Calculated properties

zinc-blende SnC, (110) slab, 9.0 Å film, hydrogen-capped | GGA-PBE | slab thickness between the outermost non-H nuclei: 7.173 Å | d_min (non-H atoms only): 2.177 Å
ordered Mg₀.₇₅Zn₀.₂₅O (I4/mmm, No. 139), (100) slab, 8.5 Å film | MACE-MPA-0 (machine-learned potential) | surface formation energy: 0.7 J/m2
magnesium tin nitride MgSnN₂ (R3m, No. 160), neutral N-site vacancy (V_N) (next to 1 Mg and 3 Sn), 28-atom cell, from the pure elements | RPBE (remark: doubtful: it includes the strain energy of another functional's geometry) | defect formation enthalpy ΔH_f: 1.2 eV
huanzalaite (MgWO₄) | PET-MAD-S 1.6 (machine-learned potential) | volume per atom: 11 Å3/atom; vs measured: volume 11.00 Å³/atom (diffraction)